Computed values

V4Al5 in C2/m; r2SCAN; bulk elastic modulus 118 GPa
Lu2Mo3O12 in Pbcn; r2SCAN; bulk elastic modulus 31 GPa
AgBO₄Zn₂ in I-42m, gap: HSE06, wavelength: 589, thickness: 500; r2SCAN with independent particles and HSE06's gap, where absorption reaches 1 per μm (remark: by direct transitions alone, 1.01 eV above the indirect gap); photon energy at which the absorption coefficient reaches 1 μm⁻¹ 3.09 eV
N₃₆TaW₁₇Zn₁₈ in P-6m2; r2SCAN; cell volume per atom 9.9 A^3/atom
Li3TeSe3Cl in R3m; r2SCAN+rVV10; formation energy -1.04 eV atom⁻¹
(110) L12 MnNi₃ surface in Pm-3m; r2SCAN; E_surf 2.45 J/m2
ZnCN2 in I-42d; r2SCAN; hole polaron level above the VBM 1.15 eV; stabilisation energy of the self-trapped hole relative to the delocalised hole 0.07 eV
super-Cmcm InSb; r2SCAN+rVV10; net spin moment 0.00 μ_B/atom
(001) Co₅Si surface in Pmmn; r2SCAN; work function 4.48 eV
LiIr2Zn4 in I4/mmm; r2SCAN; formation energy -0.32 eV atom⁻¹
HO₃PSn in Cc; HSE06; calculated E_g^dir 4.64 eV
La₂O₆W in Pmn2₁; r2SCAN; cell volume per atom 15.1 A^3/atom; vs measured: volume 15.04 Å³/atom (298 K, diffraction)